DFT results

Fe₂Hf₃Si₄ (C2/m) | PET-OMat-S (machine-learned potential) | frequency of the lowest Γ-point optical mode (negative values denote imaginary frequencies): 95.72 cm⁻¹
Li10Zn4O9 (P42/nmc), +1% biaxial strain in the (001) plane | r2SCAN+D3(BJ)-ATM | harmonic average of the effective mass of holes over crystal directions: 1.864 m_e | strain-induced change in total energy: 1.150 meV/atom | avg. in-plane stress (+ = tension): 1.963 GPa
WMoSe₄ (P6̄m2), P-6m2 order with 50% unlike pairs | GFN1-xTB (tight binding) (remark: doubtful: it relaxed to a cell whose proportions differ from the given one's by over 8%) | volume: 19.2 A^3/atom
BaCaSbH (P6₃mc) | LAK | volume: 33.9 A^3/atom
Cd₂Hg₄S₅Se (P3m1) | PET-OMat-S (machine-learned potential) | formation energy from the elements: -0.29 eV/atom
La₄SiGeBr₄ (P2/m), +2.4% shear strain between [100] and [010] | r2SCAN+D3(BJ) | computed direct gap Eg,dir: 0.514 eV
HfTiMoPd (P4mm) | PET-OMat-S (machine-learned potential) | C44: 43.22 GPa | Hill-averaged Poisson ratio: 0.354 | longitudinal sound velocity vl (polycrystalline): 4.589 km/s | aggregate shear-wave velocity VS: 2.181 km/s | θD from elastic constants: 283.8 K
C₂₀H₁₄N₂S₆ (P2₁/c) | r2SCAN+D3(BJ) (remark: without LO-TO splitting) | highest Γ-point phonon frequency: 3191 cm⁻¹
YPd₂Zn (Pmma) | hybrid DFT (HSE06) | computed band gap: 0.00 eV
BaGe₂ (P3̄m1) | DFT (PBEsol) | volume: 26.9 A^3/atom [experimental value: BaGe2 (I41/amd): volume 27.76 Å³/atom (diffraction)]
TiRu₆Al (Pmm2) | DFT (PBEsol) | volume: 13.6 A^3/atom
Ti₅C₂N₃ (Immm), -3% biaxial strain in the (001) plane | DFT (PBEsol) | volume: 9.1 A^3/atom
Sr₂Au₃AlGe₄ (P4̄m2), +1.6% uniaxial strain along [001] | DFT (PBEsol) | volume: 20.8 A^3/atom
WMo₂Se₂Te₄ (P6̄m2) | r2SCAN+rVV10 | formation energy from the elements: -0.36 eV/atom
K2TaNbO6 (P4/mmm) | DFT (r2SCAN) | density: 5.842 g/cm^3 | average nearest-neighbor distance: 2.161 Å | lattice constant a: 3.993 Å | c: 7.987 Å | shortest interatomic distance involving Nb: 1.997 Å
chalcopyrite AgInTe₂ | M11 | computed band gap: 5.02 eV [experimental value: band gap 0.93 eV]
CrNi₈ (I4/mmm) | DFT (r2SCAN) | volume: 10.8 A^3/atom
Ru₂Cu₇Al₃ (I4̄m2) | DFT (PBEsol) | average DOS within approximately ±0.4 eV of the Fermi level: 0.460 states/eV per atom | spin polarization around the Fermi energy: -2.31 % | largest local magnetic moment (spin contribution): 0.162 Bohr magnetons
MgIrRhAl (F4̄3m) | PET-OMat-S (machine-learned potential) | formation energy from the elements: -0.76 eV/atom
CH₆F₆N₃As (R3̄m) | r2SCAN+D3(BJ) (remark: without LO-TO splitting) | highest Γ-point phonon frequency: 3694 cm⁻¹
Ag₂HgSiSe₃Te (Cm) | hybrid DFT (HSE06) (remark: doubtful) | computed direct gap Eg,dir: 0.826 eV
W2Ru7Co (P3m1), +4.5% shear strain between [1-100] and [0001] | DFT (r2SCAN) | net magnetization: 0.12 μ_B/atom
Pd₃Co (P6₃/mmc) | rMS-RPBEl | average DOS within approximately ±0.2 eV of the Fermi level: 1.128 states/eV per atom | spin polarization around the Fermi energy: -67.22 % | largest local magnetic moment (spin contribution): 2.268 Bohr magnetons [experimental value: Pd3Co (phase not stated): ordered moment 2 μB (for Co, neutron diffraction)]
Fe6PtPdNi2 (P4mm) | DFT-LDA | net magnetization: 1.73 μ_B/atom